{"formula": "AuInO4Zn2", "sg": "R-3m, rhombohedral", "xc": "DFT-HSE06", "calculated band gap [eV]": 0.88}
{"formula": "SrSb2Te4", "sg": "P21/m", "xc": "DFT-r2SCAN", "energy of formation [eV per atom]": -0.60}
{"formula": "AlCo2Fe2NbSnZr", "sg": "P-4m2, tetragonal", "case": "(100)-oriented surface", "xc": "r2SCAN+rVV10", "surface energy [J/m²]": 2.30}
{"formula": "CoMnS2", "sg": "P3m1, trigonal", "xc": "DFT-r2SCAN", "calculated least direct gap [eV]": 1.16}
{"formula": "InN5SiZr2", "sg": "C2/c, monoclinic", "xc": "DFT-r2SCAN", "energy of formation [eV per atom]": -1.17}
{"formula": "Mn2Na4O10RhSc3", "sg": "P3m1, trigonal", "xc": "DFT-r2SCAN", "bulk modulus [GPa]": 117}
{"formula": "MnO3Te", "sg": "Pnma, orthorhombic", "xc": "r2SCAN+U with spin-orbit coupling", "canting angle [°]": 0.69, "weak moment per magnetic atom [μB]": 0.059}
{"formula": "AsCs3F9InMn3", "sg": "C222, orthorhombic", "xc": "DFT-r2SCAN", "shear modulus [GPa]": 29, "Young's modulus [GPa]": 75}
{"formula": "O6SbZr2", "sg": "Cc, monoclinic", "case": "nonmagnetic calculation", "xc": "DFT-r2SCAN", "energy of formation [eV per atom]": -2.96}
{"formula": "Nb6Mn6BeSi3As2", "sg": "P-6", "xc": "DFT-r2SCAN", "net moment [μB per atom]": 0.00}
{"formula": "C5Ca2Co5Y3", "sg": "P42, tetragonal", "xc": "DFT-r2SCAN", "largest atomic moment [μB]": 1.50, "magnetisation [T]": 0.00, "size of the spin polarisation at Fermi level [%]": 0.00, "lead of parallel spins over the best other order [meV per magnetic atom]": -55}
{"formula": "CFGaO3", "sg": "Pnma, orthorhombic", "xc": "r2SCAN+rVV10", "energy of formation [eV per atom]": -1.95}
{"formula": "CrFe4Mn3Ti3Zr", "sg": "Cm, monoclinic", "case": "(112)-oriented surface", "xc": "DFT-r2SCAN", "surface energy [J/m²]": 2.34}
{"formula": "K2SnTe3", "sg": "Cmce, orthorhombic", "xc": "an optimally tuned hybrid (PBE-based)", "tuned share of exact exchange at short range [%]": 35.7, "spread of the Wannier function that it's tuned on [Å²]": 3.35}
{"formula": "AuCs2In5Rb6Tl6", "sg": "R-3, rhombohedral", "xc": "r2SCAN+rVV10", "net moment [μB per atom]": 0.00}
{"formula": "AlCrGeSe5", "sg": "P2/c, monoclinic", "xc": "r2SCAN+rVV10", "remark": "the magnetic order is undecided", "net moment [μB per atom]": 0.00}
{"formula": "Fe5Pd", "sg": "P-3m1, trigonal", "xc": "DFT-r2SCAN", "bulk modulus [GPa]": 178}
{"formula": "BaS3Ti", "sg": "Cc, monoclinic", "xc": "r2SCANh", "volume [Å³ per atom]": 23.7, "experimental value": "BaS3Ti (P63/mmc): volume = 22.92 Å³/atom (diffraction)"}
{"formula": "Fe2H12Mg3Na", "sg": "Pn-3m, cubic", "xc": "DFT-r2SCAN", "volume [Å³ per atom]": 7.6}
{"formula": "AuCs", "sg": "Fm-3m, cubic", "xc": "DFT-r2SCAN", "density [g/cm³]": 5.70, "energy above competing phases [meV/atom]": 61, "cohesive energy [eV/atom]": 2.35, "experimental value": "AuCs (CsCl type, Pm-3m): density = 7.065 g/cm³"}
{"formula": "Be2Cu2GeO5", "sg": "Cc, monoclinic", "xc": "DFT-r2SCAN", "density [g/cm³]": 4.87, "energy above competing phases [meV/atom]": 80}
{"formula": "YAgTa2Te6", "sg": "P-1", "xc": "r2SCAN+rVV10", "net moment [μB per atom]": 0.00}
{"formula": "Fe4Ga8Sc", "sg": "I4/mmm, tetragonal", "case": "double counting: fixed, kelvin: 600", "xc": "PBEsol+DMFT at 600 K with a fixed double counting", "magnetic ions' share of the states at the poorer edge of the gap by DMFT, taken as 0 if there is no gap or a wide band sets it [%]": 0.00}
{"formula": "zinc-blende MgSe", "sg": "F-43m", "xc": "r2SCAN+rVV10", "shear modulus [GPa]": 17, "Young's modulus [GPa]": 46}